Calculated properties

formula  space group  case  functional  remark  result  lab value
YLuSi2O7  C2  -  r²SCAN  -  ρ 5.106 g/cc; average nearest-neighbor distance ⟨dNN⟩ 1.735 angstrom; unit-cell parameter a 6.824 angstrom; lattice parameter b 8.901 angstrom; length of lattice vector c 4.728 angstrom; interaxial angle β in the conventional cell 101.9 degrees  -
Ru₂RhCoAl₄  P4/mmm  -  r²SCAN  doubtful: it includes the strain energy of another functional's geometry  ΔHf -0.83 eV per atom  -
Hf₂As₂S  P3̄m1  -  GW (G0W0 from PBE)  -  computed energy band gap 0.55 eV  -
YLiOSe  P3m1  -  r²SCAN  -  volume 18.9 Å³/atom  -
Cs2CuBiCl6  Fm-3m  at 4 GPa  PBEsol  -  unit-cell parameter a 10.06 angstrom; ρ 4.898 g/cc; average nearest-neighbor distance ⟨dNN⟩ 2.639 angstrom  -
Li₂AgSb  Cmcm  +2.4% (001) biaxial strain, out-of-plane dimension fixed  LDA  -  energy relative to the unstrained structure 5.491 meV/atom; average in-plane normal stress (+ tensile, − compressive) 1.825 GPa  -
ordered In₀.₅Al₀.₅P  Pmc2₁  -  PET-OMat-S (machine-learned potential)  -  volume 23.4 Å³/atom  -
CdSnO₂  P4/nmm  -  r²SCAN  doubtful: it includes the strain energy of another functional's geometry  ΔHf -1.15 eV per atom  -
ordered ZnS₀.₅Te₀.₅  R3m  +2.25% strain along the [0001] axis, no transverse cell relaxation  PBE  -  computed minimum vertical band gap 0.201 eV  -
Cs4ZrSnI12  R-3m  -  HSE06@PBE  -  computed energy band gap 1.36 eV  -
bcc Fe  Im3̄m  -  BLYP  -  total magnetic moment per atom 2.21 μ_B/atom  saturation moment per atom 2.22 μB (magnetization)
BaSrSnTiO₆  Pmmm  -  PBEsol  -  ρ 6.226 g/cc; average nearest-neighbor distance ⟨dNN⟩ 2.148 angstrom; unit-cell parameter a 4.030 angstrom; lattice parameter b 5.669 angstrom; length of lattice vector c 5.691 angstrom; average Sn-site bond length (6 nearest neighbors) 2.046 angstrom  -
ordered MgSe₀.₂₅Te₀.₇₅  P3m1  biaxially strained by +1.5% in the (0001) plane  LDA  -  mean electronic dielectric constant ε∞ 5.484  -
orthorhombic BaBr₂  -  at p = 4 GPa  HSE06@PBE  -  computed energy band gap 5.05 eV  -
TiSi₆C₇  R3m  biaxially strained by +0.75% in the (0001) plane  PBEsol  -  hole effective mass (harmonic mean over directions) 0.809 m_e; energy relative to the unstrained structure 1.941 meV/atom; average in-plane normal stress (+ tensile, − compressive) 3.897 GPa  -
Pb₂ZrHfO₆  Amm2  -  MS2  -  computed minimum vertical band gap 2.916 eV  -